rev-vdW-DF2 run on PbZnO₂ [P4/nmm, #129] finished: volume = 16.1 Å³/atom
SCAN run on ZnTe [P6₂22, #180] finished: volume = 25.3 Å³/atom; vs observed: ZnTe (F-43m): volume 28.22 Å³/atom (diffraction)
GFN1-xTB (tight binding) run on beta-Si3N4 [P63/m], -1.6% uniaxial strain along [0001] finished: volume = 11.2 Å³/atom; vs observed: unstrained Si3N4 (P63/m): volume 10.40 Å³/atom (295 K, diffraction)
HSE06 run on CsScCl₄ [P4₂/nmc, #137], +2% biaxial strain in the (001) plane finished: theoretical smallest direct gap = 6.257 eV
PBEsol run on MoZr2C2N [P3m1] finished: volume = 11.6 Å³/atom
r2SCAN run on WMoSTe₃ [P3m1, #156] finished: theoretical band gap = 0.30 eV
LDA run on 1T-TaS2 [P-3m1], at 8 GPa finished: density of states within about 0.2 eV of the Fermi level = 0.394 states/eV per atom, mean Fermi velocity = 6.579 10⁵ m/s
PBEsol run on La₃Si₂F [P-4m2, #115] finished: lattice constant a = 4.167 Å, lattice constant c = 9.110 Å, density = 5.163 g/cm³, mean distance to the nearest neighbour = 2.738 Å
PET-OMAD-S (machine-learned potential) run on ZrHf₂Nb [Pmm2, #25] finished: lowest optical phonon at the zone centre (negative if imaginary) = 38.02 cm⁻¹
PBE run on La₃MnBr₃ [Pm-3m, #221], spins alternating (111) planes finished: net moment = 0.00 μB/atom
PBEsol run on TiHf₂S₆, 2D sheet finished: theoretical smallest direct gap = 0.511 eV
PET-OMat-S (machine-learned potential) run on PtCoGeSi [P21/m] (remark: without LO-TO splitting) finished: top optical phonon = 360 cm-1
LDA run on HgH₂ [P4₂/mnm, #136] finished: density = 8.361 g/cm³, mean distance to the nearest neighbour = 1.684 Å, lattice constant a = 4.997 Å, lattice constant c = 3.223 Å, mean distance from the Hg site to its 6 nearest neighbours = 2.197 Å
PBE run on Sc₃Ga₂N₅ [C2/m, #12] finished: hole mass (harmonic mean over directions) = 0.436 m_e
rev-vdW-DF2 run on Pt2Pd2GeSi3 [Pm], -2.4% biaxial strain in the (001) plane, other dimensions held finished: density of states within about 0.2 eV of the Fermi level = 0.267 states/eV per atom
PBEsol run on A15 Nb₃Au finished: volume = 17.3 Å³/atom; vs observed: volume 17.56 Å³/atom (diffraction)
HSE06@PBE run on SnSiO₄ [C2, #5] finished: theoretical smallest direct gap = 4.671 eV
PET-MAD-S 1.6 (machine-learned potential) run on Sc2TaNbN4 [P3m1], at 10 GPa finished: volume = 10.4 Å³/atom
PET-MAD-S 1.6 (machine-learned potential) run on HfSi3C2Ge2 [P3m1] finished: elastic constant C44 = 56.26 GPa
PET-OMAD-S (machine-learned potential) run on SiGe [P-3m1, #164], +1.5% biaxial strain in the (0001) plane finished: volume = 21.7 Å³/atom
PBEsol run on Al₂PAs [R3m, #160], +2.4% biaxial strain in the (0001) plane, other dimensions held finished: static permittivity = 11.5
PBEsol run on InGa₂AlO₆ [R3, #146], +2.4% biaxial strain in the (0001) plane finished: strain normal to the (0001) plane = -1.772 %
PBEsol run on InAl₃P₂As₂ [Pmm2, #25] finished: volume = 22.8 Å³/atom
r2SCAN run on WMoN₂ [Pmm2, #25] finished: volume = 10.2 Å³/atom
SCAN run on Pt₃Zn₃Sn₂ [Pmm2, #25] finished: density of states within about 0.2 eV of the Fermi level = 0.279 states/eV per atom
PBEsol run on VW₃ [Cmmm, #65] finished: longest distance from W to its first shell of neighbours = 3.153 Å
PET-OMAD-S (machine-learned potential) run on TiNb [R-3m, #166] finished: volume = 17.4 Å³/atom
RPBE run on Al₂TaNbS₈ [C2, #5], +3% biaxial strain in the (001) plane (remark: doubtful) finished: hole mass (harmonic mean over directions) = 1.223 m_e
RPBE run on TiZr₂TaSi₄ [Pmm2, #25] finished: density of states within about 0.2 eV of the Fermi level = 0.536 states/eV per atom
r2SCAN run on tetrarooseveltite (BiAsO₄) (remark: doubtful: it includes the strain energy of another functional's geometry) finished: energy of formation = -1.48 eV/atom; vs observed: BiAsO4 (phase not stated): formation enthalpy -795.21 kJ/mol (298.15 K)
PBE run on Cu₂AlGaS₄ [I-4, #82], -2% biaxial strain in the (001) plane finished: volume = 18.6 Å³/atom
LDA run on B2 LaMg [Pm-3m, #221] finished: density of states within about 0.2 eV of the Fermi level = 0.971 states/eV per atom, mean Fermi velocity = 3.981 10⁵ m/s